Computed values

SnGeIn₄Se₈ (R3m, #160) was studied in DFT (r2SCAN), where its volume per atom equals 28.0 Å^3/atom.

Within DFT (PBEsol), Nb₄Fe₅Ge (P4/mmm, #123) is found to have a volume per atom of 13.4 Å^3/atom.

Within MACE-MPA-0 (machine-learned potential), Ga6N3P2As (Pmm2) is found to have a volume per atom of 16.3 Å^3/atom.

Ba₄ZrTaRu₂O₁₂ (R3̄m, #166) (biaxial ε∥ = +0.5%, (0001) plane) was studied in DFT (PBEsol), where its volume per atom equals 14.1 Å^3/atom.

Within MACE-MPA-0 (machine-learned potential), Sc₃MnPd₄ (P4/mmm, #123) is found to have a volume per atom of 17.5 Å^3/atom.

Within PET-OMat-S (machine-learned potential), LaCoNb₂O₇Cl (P4/mmm, #123) is found to have a volume per atom of 15.3 Å^3/atom.

Rh₈Fe (I4/mmm, #139) was studied in DFT (PBEsol), where its volume per atom equals 13.3 Å^3/atom.

Within PET-OMAD-S (machine-learned potential), Sn₃SeTe₂ (Immm, #71) is found to have a volume per atom of 29.4 Å^3/atom.

Cs₂RbTaS₂Se₂ (Ccc2, #37) was studied in DFT (PBEsol), where its volume per atom equals 36.3 Å^3/atom.

Mn₅Fe₆Si (Immm, #71) was studied in MACE-MPA-0 (machine-learned potential), where its volume per atom equals 11.0 Å^3/atom.

rhombohedral Lu₆MoO₁₂ (uniaxial strain ε = -2% along [0001]) was studied in DFT (PBEsol), where its volume per atom equals 12.5 Å^3/atom.

Zr3NbAl2C2 (P3m1) (+1% biaxial strain in the (0001) plane) was studied in DFT (r2SCAN), where its volume per atom equals 16.8 Å^3/atom.

Within DFT (LDA), RuFeIr₄ (Pmmm, #47) is found to have a volume per atom of 13.1 Å^3/atom.

Within PET-OMat-S (machine-learned potential), Ti2TaFe (I4/mmm) is found to have a volume per atom of 15.4 Å^3/atom.

Within HISS, L12 TiPd₃ is found to have a volume per atom of 14.6 Å^3/atom. Experiment gives it a volume of 13.94 Å³/atom (diffraction).

MgHg₂Be₂Se₅ (I4̄m2, #119) was studied in PET-OMat-S (machine-learned potential), where its volume per atom equals 24.1 Å^3/atom.

BaRuO₃ (P6₃mc, #186) (biaxial ε∥ = -3%, (101̄0) plane) was studied in DFT (PBEsol), where its volume per atom equals 13.6 Å^3/atom. Experiment gives unstrained BaRuO3 (R-3m) a volume of 13.78 Å³/atom (diffraction).

W₂CoAg (Pmm2, #25) was studied in DFT (PBEsol), where its volume per atom equals 14.3 Å^3/atom.

Within DFT (r2SCAN), Pb₄SnSe₂Te₃ (R3̄m, #166) (biaxial ε∥ = +1.5%, (0001) plane) is found to have a volume per atom of 32.6 Å^3/atom.

LiBiO₂ (P6₃/mmc, #194) was studied in DFT (PBEsol), where its volume per atom equals 16.8 Å^3/atom. As measured, LiBiO2 (Ibam) has a volume of 14.51 Å³/atom (diffraction).

Within hybrid DFT (HSE06), Nb₆WSi (Pm3̄, #200) is found to have a volume per atom of 17.0 Å^3/atom.

Within hybrid DFT (HSE06), Pd₂AuAgSn₄ (P3̄m1, #164) (uniaxial strain ε = +0.5% along [0001]) is found to have a volume per atom of 21.4 Å^3/atom.

Ta7Ir (Im-3m) was studied in optB86b-vdW, where its volume per atom equals 17.3 Å^3/atom.

Within BEEF-vdW, Na₃Ba₃As₂Bi (P6̄2m, #189) (external pressure of 3 GPa) is found to have a volume per atom of 30.3 Å^3/atom.